Relaxed structures from a DFT study of interstitial W in PbSe (Fm-3m)

They can include metastable forms and reference structures, such as a clean host or a free molecule. Learned potentials proposed many of the starting structures, and made any amorphous part.

A periodic cell (Pb27Se27W, charge +4, atomic moments summing to 1.7 μB), relaxed in r2SCAN+rVV10 with forces of up to 0.17 eV/Å left:
55
Lattice="9.2109 0 -9.2109 0 9.2109 -9.2109 9.2109 9.2109 0" pbc="T T T"
Se 9.211 9.177 -15.321
Se 12.375 12.415 -15.283
Se 15.179 15.096 -15.162
W 13.641 13.751 -13.641
Se 9.305 6.134 -12.272
Pb 9.182 9.21 -12.299
Se 12.302 9.196 -12.262
Se 6.164 9.35 -12.256
Se 9.213 12.287 -12.252
Se 15.295 12.457 -12.34
Se 12.336 15.344 -12.306
Pb 6.442 6.455 -12.044
Pb 11.987 11.963 -11.997
Se 12.313 6.12 -9.274
Se 6.141 12.275 -9.269
Se 9.229 3.061 -9.202
Pb 3.027 6.141 -9.164
Pb 9.178 6.122 -9.192
Se 3.094 9.207 -9.208
Pb 6.11 9.191 -9.209
Se 9.232 9.183 -9.193
Pb 12.247 9.177 -9.219
Se 15.357 9.187 -9.174
Pb 9.179 12.254 -9.199
Se 12.281 12.269 -9.201
Se 9.237 15.314 -9.199
Pb 6.151 3.007 -9.14
Se 6.142 6.097 -9.142
Pb 12.022 6.413 -6.438
Pb 6.375 11.983 -6.399
Pb 9.13 3 -6.164
Pb 6.134 6.091 -6.164
Pb 3.011 9.159 -6.192
Pb 9.156 9.161 -6.159
Pb 15.318 9.164 -6.159
Pb 9.193 15.328 -6.161
Se 6.162 2.934 -6.149
Se 9.15 6.09 -6.102
Se 2.999 6.188 -6.139
Se 6.129 9.046 -6.095
Se 12.287 9.299 -6.132
Se 9.279 12.264 -6.115
Pb 12.247 12.272 -6.145
Pb 3.04 0.051 -3.092
Pb 0.038 3.061 -3.064
Se 3.072 3.084 -3.068
Pb 6.12 3.105 -3.065
Pb 3.083 6.139 -3.097
Pb 6.146 9.196 -3.062
Se 9.247 9.22 -3.055
Se 6.16 6.234 -2.984
Pb 9.149 6.161 -3.046
Pb 3.044 3.05 -0.056
Pb 6.14 6.136 -0.003
Pb 9.18 9.191 -0.015

A periodic cell (Pb27Se27W, charge +2, atomic moments summing to 1.8 μB), relaxed in r2SCAN+rVV10 with forces of up to 0.22 eV/Å left:
55
Lattice="9.2109 0 -9.2109 0 9.2109 -9.2109 9.2109 9.2109 0" pbc="T T T"
Pb 12.287 12.274 -18.402
Se 9.237 9.164 -15.355
Pb 9.19 12.199 -15.394
Pb 15.338 18.317 -15.369
Se 12.476 12.378 -15.272
Se 15.256 15.092 -15.239
W 13.52 14.05 -13.524
Se 15.273 12.399 -12.461
Se 9.263 6.13 -12.32
Pb 12.255 6.162 -12.258
Pb 9.171 9.208 -12.322
Se 12.311 9.194 -12.28
Se 6.147 9.264 -12.297
Se 9.146 12.293 -12.299
Pb 18.388 12.278 -12.301
Se 12.198 15.543 -12.16
Pb 6.376 6.353 -11.992
Pb 12.002 12.041 -12.021
Se 6.156 12.23 -9.322
Se 9.236 3.059 -9.229
Pb 9.201 6.12 -9.217
Se 12.343 6.13 -9.239
Se 3.103 9.207 -9.197
Pb 6.13 9.186 -9.209
Se 9.235 9.183 -9.214
Pb 12.287 9.199 -9.199
Se 15.38 9.172 -9.219
Pb 15.38 12.211 -9.196
Pb 9.208 12.254 -9.221
Se 12.311 12.284 -9.155
Pb 6.158 15.303 -9.171
Se 9.25 15.315 -9.23
Pb 9.216 18.39 -9.245
Pb 3.068 6.132 -9.082
Se 6.152 6.084 -9.108
Pb 11.979 6.328 -6.378
Pb 6.322 12.079 -6.316
Se 6.227 2.888 -6.218
Pb 9.176 9.174 -6.169
Se 9.337 12.225 -6.15
Pb 9.163 15.293 -6.164
Pb 3.075 3.076 -6.124
Pb 6.086 6.058 -6.098
Se 9.11 6.081 -6.132
Se 3.005 6.162 -6.088
Se 6.158 9.04 -6.145
Pb 3.063 9.186 -6.141
Se 12.316 9.238 -6.127
Pb 3.035 0.139 -3.07
Pb 6.112 3.091 -3.084
Pb 9.089 6.134 -3.084
Pb 6.115 9.207 -3.096
Se 9.225 9.209 -3.082
Se 3.049 3.125 -3.048
Se 6.114 6.187 -2.99

A periodic cell (Pb27Se27W, charge +2, atomic moments summing to 3 μB), relaxed in r2SCAN+rVV10:
55
Lattice="9.2109 0 -9.2109 0 9.2109 -9.2109 9.2109 9.2109 0" pbc="T T T"
Se 9.227 9.186 -15.351
Pb 9.217 12.23 -15.389
Pb 15.344 18.359 -15.365
Se 12.45 12.375 -15.329
Se 15.259 15.125 -15.245
W 13.627 13.989 -13.6
Se 15.344 12.378 -12.435
Se 9.303 6.14 -12.292
Pb 9.187 9.196 -12.307
Se 12.297 9.244 -12.277
Se 6.15 9.296 -12.297
Se 9.214 12.288 -12.28
Se 12.245 15.51 -12.236
Pb 12.044 12.053 -12.058
Pb 6.377 6.357 -12.017
Se 12.297 6.144 -9.295
Se 6.155 12.255 -9.301
Se 9.227 3.07 -9.222
Pb 9.206 6.129 -9.21
Pb 3.063 6.154 -9.163
Se 3.086 9.22 -9.216
Pb 6.136 9.188 -9.207
Se 9.227 9.204 -9.214
Pb 12.283 9.192 -9.206
Se 15.367 9.188 -9.218
Pb 15.374 12.235 -9.22
Pb 3.073 12.282 -9.21
Pb 9.195 12.27 -9.205
Se 12.289 12.286 -9.214
Pb 6.145 15.33 -9.219
Se 9.225 15.344 -9.218
Se 6.15 6.104 -9.121
Pb 12.024 6.336 -6.372
Pb 6.311 12.033 -6.321
Se 6.212 2.934 -6.204
Se 3.018 6.189 -6.153
Pb 3.055 9.218 -6.176
Pb 9.188 9.179 -6.161
Se 9.306 12.254 -6.15
Pb 3.073 3.085 -6.134
Pb 6.102 6.057 -6.106
Se 9.129 6.104 -6.144
Se 6.154 9.053 -6.147
Se 12.306 9.282 -6.14
Pb 9.212 15.323 -6.149
Pb 3.064 0.096 -3.089
Se 3.095 3.144 -3.088
Pb 6.124 3.094 -3.085
Pb 3.095 6.144 -3.098
Pb 9.162 6.158 -3.069
Pb 6.157 9.222 -3.076
Se 9.229 9.218 -3.071
Pb 9.204 12.283 -3.085
Se 6.16 6.196 -3.012
Pb 9.208 9.191 -0.019

A periodic cell (Pb27Se27W), relaxed in r2SCAN+rVV10 with forces of up to 0.14 eV/Å left:
55
Lattice="9.2109 0 -9.2109 0 9.2109 -9.2109 9.2109 9.2109 0" pbc="T T T"
Pb 12.338 12.304 -18.372
Se 9.235 9.175 -15.371
Pb 9.23 12.216 -15.395
Pb 15.353 18.29 -15.361
Pb 12.318 9.25 -15.348
Se 12.548 12.349 -15.297
Se 15.22 15.07 -15.249
W 13.436 14.23 -13.473
Se 15.267 12.384 -12.542
Se 9.311 6.168 -12.335
Pb 12.271 6.189 -12.256
Pb 9.193 9.222 -12.324
Se 12.319 9.208 -12.299
Se 6.154 9.254 -12.336
Pb 15.346 9.256 -12.319
Se 9.114 12.299 -12.321
Pb 18.37 12.309 -12.334
Pb 12.092 12.135 -12.131
Se 12.193 15.704 -12.114
Pb 6.338 6.236 -11.988
Se 6.199 12.218 -9.387
Se 12.385 6.163 -9.263
Pb 9.26 12.26 -9.261
Se 9.288 15.289 -9.259
Pb 9.256 18.386 -9.253
Se 9.25 3.034 -9.239
Pb 9.219 6.119 -9.232
Se 3.107 9.215 -9.208
Pb 6.162 9.182 -9.226
Se 9.234 9.165 -9.226
Pb 12.331 9.221 -9.198
Se 15.379 9.174 -9.244
Pb 15.394 12.213 -9.233
Pb 6.167 15.302 -9.167
Pb 3.094 6.122 -9.062
Se 6.19 6.081 -9.061
Se 12.334 12.295 -9.139
Se 6.294 2.856 -6.294
Pb 11.936 6.225 -6.344
Pb 6.291 12.129 -6.298
Se 9.019 6.092 -6.16
Se 6.165 9.023 -6.174
Pb 9.215 9.184 -6.161
Se 9.387 12.224 -6.188
Pb 9.147 15.303 -6.164
Pb 3.099 3.088 -6.126
Pb 6.05 6.042 -6.074
Se 2.948 6.207 -6.095
Se 12.323 9.231 -6.139
Pb 3.069 0.21 -3.084
Pb 6.111 3.097 -3.11
Pb 9.091 6.127 -3.121
Se 9.225 9.222 -3.105
Se 3.017 3.16 -3.029
Se 6.145 6.221 -2.962

A periodic cell (Pb27Se27W, charge +6), relaxed in r2SCAN+rVV10 with forces of up to 0.19 eV/Å left:
55
Lattice="9.2109 0 -9.2109 0 9.2109 -9.2109 9.2109 9.2109 0" pbc="T T T"
Se 9.206 9.202 -15.349
Se 12.445 12.494 -15.208
Se 15.192 15.194 -15.195
W 13.829 13.804 -13.828
Se 12.465 15.193 -12.454
Se 15.209 12.502 -12.431
Se 9.305 6.121 -12.311
Se 12.32 9.096 -12.316
Pb 9.248 9.198 -12.287
Se 6.162 9.313 -12.286
Pb 6.191 12.261 -12.254
Se 9.185 12.304 -12.299
Pb 6.5 6.497 -11.952
Pb 11.975 11.897 -11.986
Se 12.318 6.112 -9.297
Pb 12.285 9.19 -9.252
Se 6.14 12.306 -9.259
Se 9.221 3.072 -9.22
Pb 3.056 6.144 -9.174
Pb 9.227 6.149 -9.22
Se 3.096 9.198 -9.244
Pb 6.157 9.198 -9.201
Se 9.226 9.185 -9.224
Se 15.351 9.204 -9.2
Pb 9.216 12.271 -9.224
Se 12.302 12.294 -9.191
Se 9.225 15.322 -9.219
Pb 9.218 18.404 -9.22
Pb 6.184 3.013 -9.128
Se 6.134 6.115 -9.145
Pb 11.952 6.486 -6.495
Pb 6.46 11.894 -6.463
Pb 6.163 0.012 -6.162
Se 6.161 2.997 -6.162
Pb 9.119 3.01 -6.187
Pb 6.166 6.103 -6.166
Pb 0.062 6.153 -6.173
Se 3.035 6.189 -6.201
Pb 3.038 9.116 -6.19
Pb 9.197 9.191 -6.16
Se 12.288 9.299 -6.163
Pb 12.249 12.249 -6.199
Se 9.146 6.114 -6.128
Se 6.129 9.082 -6.123
Se 9.257 12.298 -6.14
Pb 3.076 0.01 -3.081
Se 3.066 2.998 -3.072
Pb 3.071 6.116 -3.07
Pb 9.171 6.155 -3.057
Se 9.244 9.207 -3.093
Pb 0.099 3.022 -3.049
Se 6.207 6.202 -3.037
Pb 6.184 9.132 -3.045
Pb 3.039 3.015 -0.108
Pb 6.173 6.157 -0.065

A periodic cell (Pb27Se27W, charge +1, atomic moments summing to 0.9 μB), relaxed in r2SCAN+rVV10 with forces of up to 0.12 eV/Å left:
55
Lattice="9.2109 0 -9.2109 0 9.2109 -9.2109 9.2109 9.2109 0" pbc="T T T"
Pb 12.311 12.277 -18.385
Se 9.237 9.171 -15.36
Pb 9.206 12.212 -15.404
Pb 15.34 18.297 -15.37
Se 12.504 12.364 -15.306
Se 15.228 15.071 -15.215
W 13.45 14.071 -13.473
Se 15.292 12.4 -12.486
Se 9.318 6.151 -12.315
Pb 12.276 6.155 -12.269
Pb 9.167 9.189 -12.325
Se 12.325 9.236 -12.281
Pb 15.331 9.226 -12.311
Se 6.152 9.264 -12.305
Se 9.137 12.29 -12.287
Pb 18.368 12.289 -12.325
Se 12.203 15.602 -12.139
Pb 6.351 6.29 -12.007
Pb 12.003 12.081 -12.035
Se 6.177 12.222 -9.335
Se 9.241 3.042 -9.23
Pb 9.195 6.116 -9.222
Se 12.345 6.145 -9.247
Se 3.101 9.206 -9.2
Pb 6.137 9.171 -9.212
Se 9.235 9.171 -9.213
Pb 12.293 9.187 -9.197
Se 15.381 9.171 -9.217
Pb 9.209 12.246 -9.223
Pb 15.388 12.217 -9.214
Se 12.308 12.28 -9.163
Pb 6.145 15.298 -9.153
Se 9.266 15.297 -9.242
Pb 3.086 6.122 -9.077
Se 6.168 6.084 -9.07
Pb 11.97 6.28 -6.344
Pb 6.285 12.097 -6.294
Se 6.256 2.858 -6.244
Se 9.067 6.092 -6.151
Pb 9.17 9.16 -6.173
Se 9.348 12.224 -6.165
Pb 9.139 15.289 -6.152
Pb 3.072 3.085 -6.116
Pb 6.067 6.026 -6.076
Se 2.955 6.182 -6.097
Se 6.153 9.025 -6.141
Pb 3.07 9.21 -6.144
Se 12.321 9.23 -6.123
Pb 3.04 0.16 -3.074
Se 3.046 3.148 -3.051
Pb 6.096 3.103 -3.095
Pb 9.089 6.13 -3.107
Se 9.239 9.216 -3.083
Se 6.146 6.213 -2.943
Pb 9.213 9.175 -0.04

A periodic cell (Pb27Se27W, charge +1, atomic moments summing to 2.5 μB), relaxed in r2SCAN+rVV10:
55
Lattice="9.2109 0 -9.2109 0 9.2109 -9.2109 9.2109 9.2109 0" pbc="T T T"
Pb 12.289 12.278 -18.392
Pb 9.211 12.21 -15.389
Pb 15.324 18.318 -15.363
Se 9.233 9.173 -15.348
Se 12.455 12.351 -15.314
Se 15.243 15.098 -15.221
W 13.535 14.026 -13.535
Se 15.324 12.37 -12.439
Se 9.298 6.134 -12.295
Pb 12.282 6.15 -12.284
Pb 9.167 9.18 -12.318
Se 12.306 9.233 -12.266
Se 6.148 9.293 -12.298
Se 9.176 12.285 -12.281
Pb 18.378 12.28 -12.303
Se 12.214 15.566 -12.181
Pb 6.341 6.339 -11.995
Pb 12.019 12.05 -12.037
Se 12.314 6.138 -9.283
Se 6.158 12.222 -9.304
Se 9.233 3.062 -9.22
Pb 9.205 6.117 -9.217
Se 3.094 9.215 -9.196
Pb 6.125 9.172 -9.202
Se 9.235 9.201 -9.205
Pb 12.279 9.174 -9.201
Se 15.379 9.178 -9.217
Pb 15.371 12.217 -9.22
Pb 9.19 12.255 -9.207
Se 12.297 12.279 -9.183
Pb 6.14 15.3 -9.187
Se 9.235 15.335 -9.218
Pb 9.204 18.382 -9.242
Pb 3.074 6.126 -9.123
Se 6.151 6.086 -9.084
Pb 11.987 6.315 -6.342
Pb 6.296 12.074 -6.297
Se 6.224 2.894 -6.21
Pb 3.049 9.194 -6.158
Pb 9.165 9.155 -6.168
Pb 3.071 3.08 -6.12
Pb 6.074 6.042 -6.081
Se 9.089 6.082 -6.133
Se 2.989 6.167 -6.127
Se 6.165 9.054 -6.148
Se 12.32 9.27 -6.125
Se 9.321 12.218 -6.149
Pb 9.174 15.287 -6.147
Pb 3.043 0.125 -3.091
Se 3.075 3.146 -3.069
Pb 6.11 3.094 -3.083
Pb 9.126 6.131 -3.084
Pb 6.128 9.205 -3.086
Se 9.225 9.214 -3.067
Se 6.145 6.185 -2.976

A periodic cell (Pb27Se27W, charge +3, atomic moments summing to 2.4 μB), relaxed in r2SCAN+rVV10 with forces of up to 0.16 eV/Å left:
55
Lattice="9.2109 0 -9.2109 0 9.2109 -9.2109 9.2109 9.2109 0" pbc="T T T"
Pb 15.33 18.342 -15.382
Se 9.237 9.17 -15.332
Se 12.482 12.38 -15.264
Se 15.267 15.109 -15.239
W 13.596 14.011 -13.591
Se 15.271 12.419 -12.437
Se 9.276 6.127 -12.289
Pb 12.267 6.149 -12.283
Pb 9.168 9.213 -12.32
Se 12.307 9.191 -12.264
Se 6.157 9.266 -12.272
Se 9.17 12.292 -12.273
Se 12.245 15.478 -12.19
Pb 6.416 6.368 -11.992
Pb 12.009 12.021 -12.034
Se 6.152 12.252 -9.303
Se 9.235 3.061 -9.212
Pb 9.179 6.119 -9.205
Se 12.322 6.132 -9.231
Se 3.097 9.203 -9.193
Pb 6.109 9.197 -9.22
Se 9.236 9.179 -9.199
Pb 12.259 9.203 -9.216
Se 15.372 9.174 -9.2
Pb 15.356 12.22 -9.19
Pb 9.186 12.253 -9.218
Se 12.302 12.286 -9.168
Pb 6.144 15.33 -9.195
Se 9.247 15.316 -9.211
Pb 3.04 6.144 -9.114
Se 6.149 6.093 -9.124
Pb 11.989 6.341 -6.403
Pb 6.317 12.021 -6.34
Se 6.211 2.914 -6.192
Pb 9.166 2.993 -6.179
Pb 3.042 9.181 -6.163
Pb 9.163 9.176 -6.171
Pb 9.183 15.315 -6.155
Pb 6.098 6.063 -6.118
Se 9.145 6.092 -6.12
Se 3.025 6.163 -6.098
Se 6.154 9.031 -6.121
Se 12.304 9.233 -6.122
Se 9.318 12.248 -6.129
Pb 12.256 12.272 -6.149
Pb 3.032 0.096 -3.086
Pb 6.116 3.081 -3.077
Pb 9.117 6.149 -3.061
Pb 6.117 9.212 -3.094
Se 9.24 9.204 -3.061
Pb 9.197 12.271 -3.087
Se 3.057 3.112 -3.048
Se 6.131 6.195 -2.999
Pb 3.051 3.052 -0.012
Pb 9.183 9.188 -0.027

A periodic cell (Pb27Se27W, charge +5, atomic moments summing to 0.8 μB), relaxed in r2SCAN+rVV10 with forces of up to 0.12 eV/Å left:
55
Lattice="9.2109 0 -9.2109 0 9.2109 -9.2109 9.2109 9.2109 0" pbc="T T T"
Se 9.189 9.192 -15.313
Se 12.326 12.534 -15.295
Se 15.188 15.155 -15.182
W 13.803 13.701 -13.8
Se 12.434 15.17 -12.418
Se 9.295 6.107 -12.273
Pb 12.262 6.129 -12.279
Se 12.318 9.117 -12.286
Pb 9.198 9.2 -12.29
Pb 6.143 12.301 -12.256
Se 9.212 12.285 -12.264
Se 15.303 12.551 -12.304
Se 6.162 9.367 -12.237
Pb 6.444 6.482 -11.957
Pb 12 11.935 -12.008
Se 12.31 6.097 -9.284
Se 9.213 3.056 -9.19
Pb 3.031 6.143 -9.169
Pb 9.195 6.129 -9.202
Se 3.088 9.196 -9.219
Pb 6.107 9.197 -9.198
Se 9.218 9.175 -9.184
Pb 12.245 9.178 -9.241
Se 15.349 9.198 -9.152
Pb 9.193 12.249 -9.206
Se 6.138 12.278 -9.189
Se 12.291 12.278 -9.21
Se 9.221 15.306 -9.183
Pb 6.148 3.018 -9.109
Se 6.127 6.099 -9.11
Pb 11.956 6.462 -6.446
Pb 6.395 11.925 -6.396
Pb 9.095 3.012 -6.164
Se 3.01 6.214 -6.178
Pb 2.992 9.168 -6.202
Pb 9.156 9.172 -6.156
Pb 12.236 12.28 -6.166
Pb 9.23 15.345 -6.163
Se 6.117 2.993 -6.109
Pb 6.121 6.119 -6.139
Se 9.118 6.095 -6.088
Se 6.12 9.107 -6.081
Pb 15.304 9.19 -6.139
Se 12.269 9.345 -6.133
Se 9.196 12.271 -6.111
Se 3.077 3.003 -3.077
Se 9.249 9.203 -3.054
Pb 12.261 9.201 -3.096
Pb 0.075 3.026 -3.042
Se 6.193 6.236 -3.002
Pb 9.161 6.153 -3.042
Pb 6.153 9.193 -3.039
Pb 3.022 3.017 -0.095
Pb 6.146 6.148 -0.029
Pb 9.18 9.181 -0.008

A periodic cell (Pb27Se27W, charge +3, atomic moments summing to 2.3 μB), relaxed in r2SCAN+rVV10 with forces of up to 0.17 eV/Å left:
55
Lattice="9.2109 0 -9.2109 0 9.2109 -9.2109 9.2109 9.2109 0" pbc="T T T"
W 13.993 13.611 -16.683
Se 12.316 12.336 -15.4
Se 15.269 15.28 -15.405
Se 9.206 9.208 -15.348
Se 9.206 6.13 -12.266
Pb 12.242 6.162 -12.285
Se 6.123 9.209 -12.269
Pb 9.176 9.216 -12.298
Se 12.268 9.207 -12.304
Pb 15.317 9.216 -12.284
Se 9.188 12.288 -12.283
Pb 18.396 12.263 -12.285
Pb 9.205 15.342 -12.266
Se 12.278 15.33 -12.265
Pb 6.142 6.162 -12.203
Pb 12.268 12.261 -12.227
Se 15.275 12.3 -12.134
Pb 12.223 9.149 -9.251
Se 12.218 12.151 -9.252
Pb 6.097 3.106 -9.168
Se 9.12 3.069 -9.241
Se 6.146 6.194 -9.213
Pb 9.183 6.162 -9.228
Se 3.038 9.083 -9.225
Pb 6.098 9.188 -9.211
Se 9.173 9.206 -9.203
Pb 18.379 9.191 -9.215
Se 15.314 9.302 -9.2
Se 6.063 12.341 -9.157
Pb 9.242 12.259 -9.202
Se 9.211 15.33 -9.194
Pb 12.233 15.317 -9.246
Se 12.411 5.886 -9.064
Pb 3.094 3.105 -6.165
Pb 3.049 9.189 -6.167
Pb 9.183 9.219 -6.156
Se 12.274 9.3 -6.158
Se 9.34 12.299 -6.196
Pb 6.13 0.056 -6.136
Se 6.164 3.039 -6.099
Pb 9.156 3.059 -6.109
Pb 6.117 6.128 -6.144
Se 9.133 6.142 -6.13
Pb 0.051 6.16 -6.119
Se 3.045 6.194 -6.12
Se 6.112 9.129 -6.148
Pb 12.004 6.428 -5.968
Pb 6.485 11.995 -5.782
Se 3.02 3.066 -3.14
Pb 6.151 3.058 -3.107
Se 6.133 6.143 -3.126
Se 9.206 9.206 -3.06
Pb 12.258 9.187 -3.09
Pb 2.778 2.823 -0.27
Pb 6.293 6.433 -0.254

A periodic cell (Pb27Se27W, charge +2, atomic moments summing to 1.7 μB), relaxed in r2SCAN+rVV10 with forces of up to 0.25 eV/Å left:
55
Lattice="9.2109 0 -9.2109 0 9.2109 -9.2109 9.2109 9.2109 0" pbc="T T T"
Se 9.079 9.106 -15.496
Se 15.274 15.33 -15.377
Se 12.247 12.322 -15.262
W 11.277 11.247 -13.309
Se 9.239 6.092 -12.378
Se 15.654 12.246 -12.45
Pb 6.245 6.159 -12.294
Pb 9.084 9.003 -12.339
Se 6.137 9.224 -12.339
Se 9.318 12.305 -12.334
Se 12.249 15.535 -12.318
Pb 3.138 9.236 -12.228
Se 12.335 9.338 -12.223
Pb 12.918 12.782 -11.666
Se 9.162 3.04 -9.32
Se 9.186 9.185 -9.342
Se 15.302 9.246 -9.272
Se 6.097 12.287 -9.269
Se 9.2 15.322 -9.307
Pb 6.183 3.095 -9.19
Pb 9.231 6.127 -9.22
Se 6.118 6.156 -9.248
Se 12.26 6.155 -9.215
Se 3.024 9.223 -9.223
Pb 6.182 9.202 -9.191
Pb 9.216 12.236 -9.166
Pb 6.162 15.362 -9.213
Pb 3.077 6.166 -9.124
Pb 12.28 9.213 -9.069
Se 12.128 12.247 -8.931
Pb 9.005 2.992 -6.37
Pb 3.035 9.012 -6.278
Se 6.056 3.049 -6.207
Se 9.158 6.074 -6.215
Pb 9.173 9.148 -6.203
Se 6.032 9.192 -6.179
Pb 15.326 9.151 -6.192
Pb 6.207 12.242 -6.154
Se 9.145 12.217 -6.225
Pb 9.154 15.286 -6.22
Pb 3.053 3.041 -6.052
Se 2.99 6.102 -6.125
Pb 6.158 6.129 -6.142
Pb 12.266 6.211 -6.078
Se 12.185 9.19 -6.112
Se 9.245 9.179 -3.185
Pb 0.107 3.031 -3.115
Se 6.145 6.155 -3.108
Pb 9.282 6.197 -3.111
Pb 6.286 9.209 -3.093
Se 3.178 3.143 -2.982
Pb 6.13 3.089 -3.04
Pb 3.146 6.108 -3.008
Pb 3.121 3.093 -0.028
Pb 9.173 9.14 -0.041

A periodic cell (Pb27Se27W, charge +1, atomic moments summing to 2.3 μB), relaxed in r2SCAN+rVV10:
55
Lattice="9.2109 0 -9.2109 0 9.2109 -9.2109 9.2109 9.2109 0" pbc="T T T"
Pb 9.183 9.183 -18.29
Se 15.408 15.318 -15.458
Pb 6.279 9.168 -15.374
Se 12.293 12.286 -15.376
Pb 12.432 15.343 -15.364
Pb 9.283 6.163 -15.28
Pb 12.31 9.21 -15.306
Pb 9.313 12.256 -15.25
Se 9.34 9.262 -15.229
Se 6.09 9.176 -12.376
Se 15.329 12.254 -12.364
Se 9.173 6.139 -12.275
Pb 9.254 9.218 -12.253
Se 12.227 9.222 -12.327
Pb 6.176 12.258 -12.263
Se 9.181 12.298 -12.268
Pb 15.311 15.295 -12.311
Se 12.23 15.384 -12.324
Pb 3.13 9.222 -12.222
Pb 12.318 12.285 -12.243
Pb 9.235 3.095 -12.14
Pb 9.198 15.354 -12.131
Pb 5.986 9.143 -9.364
Se 6.004 6.034 -9.338
Pb 9.148 6 -9.317
Se 15.262 9.147 -9.291
Se 2.969 9.177 -9.257
Se 6.072 12.229 -9.275
Pb 15.297 12.204 -9.261
Se 9.121 3.071 -9.173
Se 12.158 6.1 -9.231
Pb 12.297 9.153 -9.213
Pb 3.086 12.258 -9.173
Se 12.193 12.255 -9.23
Se 9.101 15.341 -9.151
Pb 12.247 15.294 -9.249
Se 9.114 9.274 -9.081
Pb 9.194 12.309 -9.115
W 8.273 8.053 -7.094
Se 12.602 9.175 -6.302
Se 6.179 3.051 -6.224
Pb 6.04 5.992 -6.197
Se 3.072 6.128 -6.177
Se 6.276 9.247 -6.235
Pb 6.235 12.289 -6.157
Se 9.192 12.438 -6.153
Pb 3.214 3.087 -6.114
Se 9.341 6.154 -6.008
Pb 9.876 9.672 -5.485
Se 6.118 6.097 -3.186
Se 3.036 3.087 -3.099
Pb 6.135 9.153 -3.05
Pb 3.105 6.124 -3.041
Se 9.044 9.192 -2.76
Pb 6.096 6.084 -0.044

A periodic cell (Pb27Se27W, charge +5, atomic moments summing to 0.8 μB), relaxed in r2SCAN+rVV10:
55
Lattice="9.2109 0 -9.2109 0 9.2109 -9.2109 9.2109 9.2109 0" pbc="T T T"
Pb 12.312 15.351 -15.358
Se 9.184 9.388 -15.262
Se 12.387 12.271 -15.322
Se 15.413 15.258 -15.327
W 7.732 10.615 -13.793
Se 9.107 12.055 -12.403
Pb 6.141 6.137 -12.27
Se 9.267 6.071 -12.256
Se 12.396 9.241 -12.278
Pb 15.393 9.255 -12.274
Se 6.265 9.391 -12.338
Se 12.339 15.377 -12.266
Pb 12.244 18.408 -12.252
Pb 12.388 12.326 -12.238
Se 15.363 12.367 -12.234
Pb 9.587 8.909 -11.939
Se 9.26 3.067 -9.254
Se 15.425 9.242 -9.265
Pb 15.355 12.322 -9.267
Pb 3.1 6.146 -9.215
Pb 9.242 6.139 -9.208
Se 6.212 6.161 -9.197
Se 12.342 6.167 -9.182
Se 3.126 9.244 -9.186
Pb 12.326 9.206 -9.199
Pb 3.112 12.287 -9.202
Se 12.337 12.285 -9.187
Pb 6.166 15.353 -9.214
Se 9.261 15.377 -9.186
Pb 6.169 9.188 -9.116
Se 9.25 9.243 -9.13
Se 6.206 12.27 -9.148
Pb 9.287 12.328 -9.135
Pb 9.526 3.437 -6.405
Pb 15.078 8.906 -6.449
Pb 0.047 6.136 -6.171
Pb 6.151 6.153 -6.165
Pb 6.16 12.294 -6.158
Pb 12.263 12.322 -6.166
Se 9.299 12.365 -6.158
Se 3.12 6.16 -6.103
Se 9.255 6.297 -6.106
Se 6.169 9.128 -6.141
Pb 3.197 9.189 -6.144
Se 12.263 9.237 -6.099
Pb 9.25 9.251 -6.13
Se 6.339 2.819 -5.989
Se 3.053 3.068 -3.054
Pb 3.105 6.143 -3.07
Pb 9.248 6.18 -3.067
Se 6.208 6.3 -3.062
Pb 0.05 3.097 -3.05
Se 9.277 9.162 -3.04
Pb 5.905 3.437 -2.793
Pb 9.263 9.195 -0.069

A periodic cell (Pb27Se27W, charge +2, atomic moments summing to 1.7 μB), relaxed in r2SCAN+rVV10:
55
Lattice="9.2109 0 -9.2109 0 9.2109 -9.2109 9.2109 9.2109 0" pbc="T T T"
Pb 15.375 15.368 -18.404
W 11.286 10.22 -16.362
Se 9.339 9.171 -15.403
Se 15.337 15.33 -15.385
Pb 6.138 9.197 -15.312
Se 12.336 12.119 -15.288
Pb 12.361 15.364 -15.272
Se 9.183 6.155 -12.372
Se 9.175 12.295 -12.402
Pb 9.167 3.135 -12.294
Pb 6.162 6.141 -12.258
Pb 3.11 9.196 -12.289
Se 6.081 9.199 -12.336
Se 15.288 12.237 -12.336
Se 12.242 15.326 -12.289
Pb 9.229 15.368 -12.259
Pb 12.289 6.116 -12.157
Pb 9.205 9.258 -12.23
Pb 6.179 12.299 -12.243
Pb 12.273 12.281 -12.133
Se 12.111 9.234 -11.985
Pb 18.209 9.289 -9.428
Pb 6.126 3.131 -9.25
Se 9.081 3.153 -9.334
Pb 12.243 3.252 -9.329
Pb 9.152 6.192 -9.267
Se 15.258 9.222 -9.273
Se 9.14 9.26 -9.281
Pb 9.161 12.347 -9.257
Se 9.147 15.406 -9.273
Se 6.044 6.152 -9.233
Se 12.185 6.161 -9.19
Pb 6.192 9.256 -9.214
Se 6.012 12.293 -9.242
Se 12.17 12.29 -9.159
Se 3.02 9.152 -9.094
Pb 12.259 9.24 -9.107
Pb 12.262 15.284 -9.139
Se 6.444 9.242 -6.307
Se 6.138 3.055 -6.19
Pb 9.092 3.26 -6.175
Se 3.025 5.939 -6.176
Se 9.228 6.176 -6.23
Pb 9.32 9.252 -6.164
Se 9.253 12.306 -6.246
Pb 9.277 15.296 -6.16
Pb 3.15 3.032 -6.061
Pb 6.265 6.123 -6.133
Pb 6.284 12.283 -6.149
Se 12.393 9.117 -6.039
Pb 3.721 8.696 -5.492
Se 9.146 9.224 -3.165
Se 3.014 3.05 -3.064
Se 6.095 6.113 -3.109
Pb 6.181 9.193 -3.031
